TiNbCN in R3m by PBE+D2 (remark: doubtful: it includes the strain energy of another functional's geometry) => E<sub>form</sub> -1.20 eV per atom
GeBi2Te4, sheet, +1.6% uniaxial strain in its plane, at right angles to a shortest lattice vector by PW91 => harmonic mean of the directional hole effective masses 0.665 m_e
M'-YTaO<sub>4</sub> in P2/c, no. 13, biaxially strained by +1.6% in the (001) plane by PBEsol => volume 12.3 Å3/atom [observed: unstrained YTaO4 (P2/c): volume = 12.22 Å³/atom (diffraction)]
trigonal W<sub>3</sub>MoSSe<sub>7</sub> in P3m1, no. 156 by rev-vdW-DF2 => harmonic mean of the directional hole effective masses 1.035 m_e